Computed values

| Crystal | Space group | Case | Method | Remark | Result | measured |
|---|---|---|---|---|---|---|
| β-MoGe2 | I4/mmm, #139 | +3.6% shear strain between [100] and [001] | GGA-PBE | - | calculated band gap 0.00 eV | unstrained MoGe2 (phase not stated): band gap 0 eV (metallic, no gap) |
| TiSi2O6 | C222, #21 | - | GLLB-SC | doubtful | electron effective mass 3.70 m_e | - |
| HfSnO4 | Cmmm, #65 | - | GGA-PBEsol | without LO-TO splitting | highest zone-center phonon 762 cm-1 | - |
| YSc2InN4 | P4mm, #99 | -2.25% biaxial strain in the (001) plane | r²SCAN | without LO-TO splitting | highest zone-center phonon 604 cm-1 | - |
| GdRu2Ge2 | I4/mmm, #139 | +1% biaxial strain in the (001) plane | WC | - | magnetic moment 1.44 μB/atom | unstrained GdRu2Ge2 (I4/mmm): saturation moment per atom 1.4 μB (in a saturating field, 2 K, vibrating-sample magnetometry) |
| Au2CuSn3 | R-3c, #167 | at 1.5 GPa | GGA-PBEsol | - | change in volume -1.552 % | - |
| TiTaAlC | P-3m1, #164 | -3% biaxial strain in the (0001) plane | GGA-PBEsol | - | volume 13.3 Å³/atom | - |
| CsAu3NI | P3m1, #156 | - | GGA-PBE | doubtful: the gap is so narrow that the bands may be crossed or inverted | calculated band gap 0.11 eV | - |
| Th3Si2 | P4/mbm, #127 | +2% biaxial strain in the (100) plane, other dimensions held | SevenNet-l3i5 (machine-learned potential) | without LO-TO splitting | highest zone-center phonon 273 cm-1 | - |
| Bi2SeTe2 | - | freestanding sheet, +2% uniaxial strain in its plane, at right angles to a shortest lattice vector, other dimensions held | CHGNet 0.3.0+D3(BJ) (machine-learned potential) | - | energy relative to the unstrained cell 0.406 meV/atom; uniaxial stress, positive in tension 0.214 N/m | - |
| ZrSnS4 | - | sheet | GGA-PBEsol | - | calculated smallest direct gap 0.858 eV | - |
| ordered Sn0.25Si0.75 | R-3m, #166 | on the lattice of GeSi3 | BLYP | - | calculated band gap 0.20 eV | - |
| Al2NP | P3m1, #156 | at 3 GPa | HSEsol | - | calculated smallest direct gap 0.202 eV | - |
| ordered Cd0.8Hg0.2Te | Cm, #8 | - | MACE-MPA-0+D3(BJ) (machine-learned potential) | - | lowest optical phonon at the zone centre (negative if imaginary) 23.04 cm⁻¹ | - |
| BaCrO2 | P4/mmm, #123 | - | PET-OMat-S (machine-learned potential) | - | volume 16.4 Å³/atom | - |
| SrCuNiAs2 | I-4m2 | -1.5% uniaxial strain along [100] | LDA | doubtful: it includes the strain energy of another functional's geometry | energy relative to the unstrained cell -1.116 meV/atom | - |
| HfVSiGe | Pmm2, #25 | at 10 GPa | WC | - | calculated band gap 0.00 eV | - |
| K2FeGe2O6 | C2221, #20 | - | PBE+U | - | largest spin moment on one atom 3.710 μB | - |
| bcc Fe | Im-3m, #229 | - | GGA-PBE | - | density 8.177 g/cm³; mean distance to the nearest neighbour 2.451 Å; lattice constant a 2.831 Å; mean distance from the Fe site to its 8 nearest neighbours 2.451 Å | density 7.874 g/cm³ (at STP), a = 2.86 Å (bcc, 298 K) |
| PtPdGeSi | Pm, #6 | +1% biaxial strain in the (010) plane | GGA-PBEsol | - | volume 15.5 Å³/atom | - |
| MgI2 | R-3m | - | PET-OMat-S+D3(BJ) (machine-learned potential) | - | volume 33.5 Å³/atom | MgI2 (P-3m1): volume 34.18 Å³/atom (150 K, diffraction) |
| ordered InP0.75As0.25 | Cm, #8 | +1% biaxial strain in the (010) plane, other dimensions held | GGA-PBEsol | - | mean distance to the nearest neighbour 2.572 Å; shortest distance from In to its first shell of neighbours 2.557 Å; longest distance from In to its first shell of neighbours 2.647 Å | - |
| Zr2PdPtGeSi | Pmm2 | - | GGA-PBEsol | - | hole mass (harmonic mean over directions) 0.502 m_e | - |
| LiAs | P4/mmm, #123 | - | vdW-DF | - | density of states within about 0.2 eV of the Fermi level 0.303 states/eV per atom; mean Fermi velocity 11.87 10⁵ m/s | - |
| Mg2Mn2N | P4/mmm, #123 | - | LDA | doubtful: it includes the strain energy of another functional's geometry | formation energy 0.04 eV/atom | - |
| Zr2NbO6 | P-3m1 | +1% biaxial strain in the (0001) plane | PET-OMAD-S (machine-learned potential) | - | volume 10.6 Å³/atom | - |
| ZrPtS2Se2 | P-3m1 | on the lattice of TiPtS2Se2 | rev-vdW-DF2 | - | density of states within about 0.2 eV of the Fermi level 0.208 states/eV per atom | - |
| ZrMoN2 | P-6m2, #187 | +1% biaxial strain in the (10-10) plane | GGA-PBEsol | - | volume 10.8 Å³/atom | - |
| HgZnSSe | P3m1, #156 | +1.6% biaxial strain in the (0001) plane, other dimensions held | PET-MAD-S 1.6 (machine-learned potential) | - | energy relative to the unstrained cell 4.514 meV/atom; mean in-plane stress, positive in tension 1.820 GPa | - |
| CrI3 | - | freestanding sheet | GGA-PBE | without LO-TO splitting | highest zone-center phonon 245 cm-1 | - |
| 4H-ZnS | - | - | r²SCAN+D4 | - | calculated smallest direct gap 2.794 eV | band gap 3.85 eV (4H) |
| GaVO4 | P-421m, #113 | - | SevenNet-0 (machine-learned potential) | without LO-TO splitting | highest zone-center phonon 876 cm-1 | - |